DFT results

[HSE06@PBE] orthorhombic-I hafnium dioxide (Pbca, #61), biaxially strained by +0.8% in the (100) plane: calculated electronic band gap = 5.8 eV; vs experimental value: unstrained HfO2 (phase not stated): band gap 5.8 eV (approximate value)
[rev-vdW-DF2] CrSSe (P3m1, #156), biaxially strained by -3% in the (0001) plane: density of electronic states g(E) within roughly 0.2 eV on either side of the Fermi level = 0.625 states/eV per atom, ⟨vF⟩ = 2.860 10⁵ m/s, electron spin polarization in an energy window around EF = 81.67 %, largest on-site spin moment = 2.288 Bohr magnetons, strain energy Es = 14.79 meV per atom, mean in-plane stress σ∥ (positive = tensile) = -4.261 GPa
[CHGNet 0.3.0 (machine-learned potential)] hexagonal close-packed elemental ruthenium: volume per atom = 14 Å3/atom; vs experimental value: volume 13.55 Å³/atom (diffraction)
[PET-OMAD-S (machine-learned potential)] Mg4S2SeTe (Cmmm): E_f = -1.2 eV atom⁻¹
[HSE06] Al2PAs (R3m, #160), at p = 2 GPa: calculated direct gap Eg,dir = 3.014 eV
[GGA-PBEsol] Ag3Cu3Sn2 (Amm2, #38): a-axis lattice constant = 4.456 Å, b = 5.787 Å, c-axis lattice parameter = 10.05 Å, crystal density = 9.635 g/cm^3, mean nearest-neighbour (NN) spacing = 2.716 Å, shortest center-to-vertex distance in the Ag coordination polyhedron = 2.732 Å
[GGA-PBEsol] CaMn2Se3 (P-3m1) (remark: not the ground state): density of electronic states g(E) within roughly 0.2 eV on either side of the Fermi level = 0.340 states/eV per atom, electron spin polarization in an energy window around EF = 27.83 %, largest on-site spin moment = 4.163 Bohr magnetons
[GGA-PBEsol] Mg7ZnS8 (Cmmm): E_f = -1.4 eV atom⁻¹
[GGA-PBEsol] wurtzite aluminium nitride, +1.2% uniaxial strain parallel to [0001]: lowest zone-center optical phonon frequency (negative if imaginary) = 232.5 1/cm, orientationally averaged electronic relative permittivity εr,∞ = 4.582, polarization-averaged long-wavelength refractive index = 2.141, birefringence Δn (ne − no) = 0.058; vs experimental value: unstrained AlN (P63mc): electronic permittivity 4.6; unstrained AlN (wurtzite, P63mc): refractive index 2.2 (300 K)
[PBE+D2] YScN2 (P4/mmm, #123): volume per atom = 13 Å3/atom
[PET-OMat-S (machine-learned potential)] TaNbTiSi6 (P2, #3): E_f = -0.5 eV atom⁻¹
[r2SCAN+D3(BJ)] ZrMoN2 (P-3m1, #164), biaxially strained by +3% in the (11-20) plane: volume per atom = 11 Å3/atom
[LDA] LaYAl2O6 (R32, #155): calculated electronic band gap = 4.6 eV
[PET-OMAD-S (machine-learned potential)] InGa3PAs3 (Pmm2), -1.5% uniaxial strain along [010]: strain energy Es = 1.527 meV per atom, longitudinal stress in uniaxial tension (+) or compression (−) = -1.423 GPa
[PET-OMat-S (machine-learned potential)] NiFe2 (I4/mmm, #139): E_f = 0.0 eV atom⁻¹
[GGA-PBEsol] RbLaTiO4 (I4mm) (remark: doubtful): hole effective mass (harmonic mean over directions) = 1.080 m₀